First-principles data

[AFQMC on cohesion (with the RPA's size correction)] hexagonal magnesium boron nitride: AFQMC cohesive energy = 4.59 eV per atom, correlation share of E_coh = 35 %
[DFT-r2SCAN] cubic Mn12Fe17 (I-43m, cubic): crystallographic density Dx = 7.44 g cm⁻³, signed distance to the hull of all other phases (positive above) = 180 meV per atom, atomization energy per atom = 3.89 eV per atom, density of states at the Fermi level = 0.75 per eV per atom
[DFT-r2SCAN] tetragonal SrPd2Sb2 (P4/nmm, tetragonal), (103) surface plane: E_vac − EF = 3.9 eV
[DFT-r2SCAN] LaAg3Ni4O12 (Im-3): largest atom-resolved magnetic moment = 0.97 μB, spontaneous magnetization = 0.23 T, magnitude of the spin polarisation of the Fermi-level density of states = 100 %, magnetic energy difference ΔE = E_other − EFM (lowest-energy other order) = 19 meV per magnetic atom
[DFT-r2SCAN] orthorhombic Hf3Se (Cmcm, orthorhombic), (010) surface plane: E_vac − EF = 3.9 eV
[DFT-r2SCAN] KNaSO4 (P3m1): V/N = 14 A^3/atom; vs experiment: volume = 13.96 Å³/atom (diffraction)
[r2SCAN+rVV10] orthorhombic Sn3Se4 (Cmmm, orthorhombic), (110) surface plane: surface energy = 0.2 J m⁻²
[rev-vdW-DF2] gray arsenic (R-3m, rhombohedral): net magnetization = 0.0 μ_B/atom
[DFT-r2SCAN] hexagonal Ba2Sr(CO3)3 (P63mc, hexagonal): compression modulus = 50 GPa
[DFT-r2SCAN] Tm3Lu (P63/mmc): V/N = 30 A^3/atom
[diffusion Monte Carlo on cohesion (with LDA's fixed nodes)] LiBeAsO4 (R3): atomisation energy per atom calculated with diffusion QMC = 4.93 eV per atom
[DFT-r2SCAN] cubic Fe5Co3 (Im-3m, cubic): largest atom-resolved magnetic moment = 2.96 μB, spontaneous magnetization = 2.43 T, magnitude of the spin polarisation of the Fermi-level density of states = 9 %, magnetic energy difference ΔE = E_other − EFM (lowest-energy other order) = 219 meV per magnetic atom
[DFT-r2SCAN] orthorhombic TaFeP (Pnma, orthorhombic), (001) surface plane, nonmagnetic calculation: surface energy = 2.8 J m⁻²
[DFT-r2SCAN] tetragonal Mg4TeSe2S (P-4m2, tetragonal), (114) surface plane: ionisation energy = 6.0 eV
[r2SCANh] orthorhombic RbCu2S3 (Cmcm, orthorhombic): gravimetric O2 uptake in the first step = 1.6 %
[DFT-r2SCAN] IrSn2 (Fm-3m): relative energy of the rutile phase = 78 meV per atom
[r2SCAN+rVV10] orthorhombic OsBr2F2 (Cmmm, orthorhombic): crystallographic density Dx = 6.57 g cm⁻³, signed distance to the hull of all other phases (positive above) = -46 meV per atom, atomization energy per atom = 3.76 eV per atom
[DFT-r2SCAN] tetragonal Rh2CoSn (I4/mmm, tetragonal): crystallographic density Dx = 10.83 g cm⁻³, signed distance to the hull of all other phases (positive above) = 15 meV per atom, atomization energy per atom = 4.98 eV per atom, density of states at the Fermi level = 0.35 per eV per atom
[r2SCAN+rVV10] monoclinic NaCuS2 (P21/c, monoclinic): net magnetization = 0.0 μ_B/atom
[r2SCAN+DMFT at 600 K with a fixed double counting] rhombohedral Zr3NbC4 (R-3m, rhombohedral): smaller of the magnetic-ion shares of the valence and conduction band edge states in DMFT, taken as 0 when no gap exists or a wide band sets it = 0.00 %
[diffusion Monte Carlo on cohesion (with LDA's fixed nodes, against r2SCAN)] orthorhombic Cs2Te2 (Pbam, orthorhombic): change in cohesive energy on going from DFT to diffusion QMC = 0.20 eV per atom
[DFT-r2SCAN] Li2Ti6O13 (C2/m): net magnetization = 0.0 μ_B/atom
[r2SCAN+rVV10] tetragonal MgHgSn2P4 (I-4, tetragonal), (110) surface plane: surface energy = 0.8 J m⁻²
[DFT-r2SCAN] Ni3Ir13 (Amm2): compression modulus = 334 GPa
[AMSET (on r2SCAN's bands)] monoclinic Na3BiO4 (P2/c, monoclinic), light: sun, lifetime: 1, gap: G0W0, bands: semilocal: electron mobility in the cell = 42.4 cm2/V·s, μp in the cell = 1.0 cm2/V·s
[DFT-r2SCAN] chalcopyrite LiGaTe2 (I-42d): V/N = 30 A^3/atom
[DFT-r2SCAN] tetragonal Rh2FeSn (I4/mmm, tetragonal): ΔHf = -0.4 eV per atom
[r2SCAN+rVV10] beta-selenium dioxide, (110) surface plane: ionisation energy = 7.8 eV
[the RPA on formation and cohesion (on r2SCAN's orbitals)] tetragonal cesium azide: RPA formation energy = -0.03 eV per atom; vs experiment: formation enthalpy = -9.915 kJ/mol (thermochemical measurement)
[r2SCAN+rVV10] aluminum arsenide: net magnetization = 0.0 μ_B/atom
[DFT-r2SCAN] trigonal strontium nickel niobate (P-3m1, trigonal): shear modulus = 87 GPa, tensile modulus = 220 GPa
[DFT-HSE06] monoclinic YMoN3 (C2/c, monoclinic): calculated bandgap = 3.0 eV